Calculated properties

When hexagonal Ga2ZnGeO6 (P-6m2, hexagonal) is calculated with LDA (remark: doubtful: it includes the strain energy of another functional's geometry), the formation enthalpy is -1.88 eV atom⁻¹.
When hexagonal PdCo (P-6m2, hexagonal) is calculated with PBE, the mean atomic volume is 13.4 Å³ per atom.
We ran PBEsol on orthorhombic Co6GeSi5 (Pmm2, orthorhombic) (-0.75% strain applied along the [001] axis) and found that its lattice parameter along the a axis is 2.738 Å, its b-axis length is 3.415 Å, its cell parameter along the c axis is 14.23 Å, its density is 7.072 g/cm3, its nearest-neighbor distance averaged over all atoms is 2.334 Å and its minimum first-shell coordination distance d_min of Ge is 2.357 Å.
Experiment gives unstrained TiO2 (P42/mnm) a volume of 10.39 Å³/atom (300 K, diffraction). When TiO2 (P3221) (+0.8% biaxial strain in the (0001) plane) is calculated with PBEsol, the mean atomic volume is 19.8 Å³ per atom.
When Mg2MoN2F (P-6m2) is calculated with PBEsol, the density is 4.684 g/cm3, the nearest-neighbor distance averaged over all atoms is 2.003 Å, the lattice parameter along the a axis is 2.984 Å, the cell parameter along the c axis is 8.805 Å and the F-site bond length averaged over the 2 nearest neighbours is 1.885 Å.
When a nanosheet of MnS is calculated with LDA, the work function is 4.93 eV.
We ran PBE on cubic Rb4SeS4 (P-43m, cubic) and found that its lattice parameter along the a axis is 6.824 Å, its density is 2.869 g/cm3, its nearest-neighbor distance averaged over all atoms is 2.835 Å, its minimum first-shell coordination distance d_min of Se is 2.433 Å and its maximum first-shell bond length around selenium is 2.433 Å.
We ran rigid-ion Morse (force field) on rhombohedral Zn5MgO6 (R3, rhombohedral) (remark: without LO-TO splitting) and found that its highest optical phonon frequency at Γ is 653 cm-1.
When cubic ZrSrO3 is calculated with HSEsol, the theoretical smallest direct gap is 5.202 eV.
When trigonal Hg3SeTe2 (P-3m1, trigonal) is calculated with r2SCAN (remark: doubtful), the DOS within ~0.2 eV of E_F is 0.430 states/eV per atom.
We ran vdW-DF-cx on cubic NbBaO3 and found that its isotropic Poisson ratio (VRH) is 0.281, its longitudinal wave speed c_L in a polycrystal is 6.804 km s⁻¹, its shear sound speed (polycrystalline) is 3.753 km s⁻¹ and its Debye characteristic temperature from elastic data is 518.4 K.
We ran MACE-MPA-0 (machine-learned potential) on cubic TaRbO3 (Pm-3m, cubic) and found that its formation enthalpy is -2.71 eV atom⁻¹.
When HfSiC2 (P3m1) is calculated with PBEsol, the mean atomic volume is 13.0 Å³ per atom.
We ran PBEsol on cubic Zr2La2O7 (Fd-3m, cubic) (-2.4% strain applied along the [001] axis) and found that its harmonic mean of the directional hole effective masses is 0.798 mₑ, its E_strain is 5.619 meV/atom and its uniaxial stress σ (positive in tension) is -5.084 GPa.
Experiment gives unstrained InBa2SbSe5 (Cmc21) a band gap of 1.92 eV (powder). When orthorhombic InBa2SbSe5 (Cmc21, orthorhombic) ((001) biaxial strain, ε_∥ = +3%, ε_⊥ = 0) is calculated with PBE+D3, the theoretical energy band gap is 0.70 eV.
When MgZnSe2 (P3m1) (+1.6% biaxial strain in the (0001) plane) is calculated with PBE (remark: without LO-TO splitting), the highest optical phonon frequency at Γ is 274 cm-1.
We ran GW (G0W0 from PBEsol) on O3-ScNaO2 (+3% (0001) biaxial strain) and found that its theoretical energy band gap is 6.43 eV.
Measurements on HfSiS (P4/nmm) find a volume of 16.52 Å³/atom (diffraction). When tetragonal HfSiS (P4/nmm, tetragonal) is calculated with PBEsol, the mean atomic volume is 16.1 Å³ per atom.
We ran HSE06@PBE on monoclinic Ga2BP3 (Cc, monoclinic) and found that its theoretical smallest direct gap is 2.204 eV.
We ran PET-OMat-S (machine-learned potential) on trigonal ordered InAs0.5Sb0.5 (P3m1, trigonal) (+3% strain applied along the [0001] axis) and found that its E_strain is 7.228 meV/atom and its uniaxial stress σ (positive in tension) is 2.239 GPa.
When Na4RuIrO6 (C2) (at 6 GPa) is calculated with MACE-MPA-0 (machine-learned potential), the mean atomic volume is 11.1 Å³ per atom.
Experimentally, Cd0.5Zn0.5S0.5Se0.5 (wurtzite, P63mc) has a band gap of 2.45 eV (film, 300 K, optical transmission). When trigonal ZnCdSSe (P3m1, trigonal) is calculated with PBE0, the theoretical energy band gap is 2.39 eV.
As measured, FeTe (P63/mmc) has a volume of 17.67 Å³/atom (diffraction). We ran MACE-MPA-0 (machine-learned potential) on FeTe (P63/mmc) (remark: not the ground state; doubtful: it relaxed to a cell whose proportions differ from the given one's by over 8%) and found that its mean atomic volume is 18.5 Å³ per atom.
When orthorhombic Rh3Co (Cmmm, orthorhombic) is calculated with SevenNet-0 (machine-learned potential) (remark: doubtful: it relaxed to a cell whose proportions differ from the given one's by over 8%), the formation enthalpy is 0.13 eV atom⁻¹.